Fe4O(PO4)2 (P21/c): calculated and measured properties

Volume. In the lab it is 11.23 Å³/atom (diffraction). Calculations give 11.27 Å³/atom with r2SCAN+U.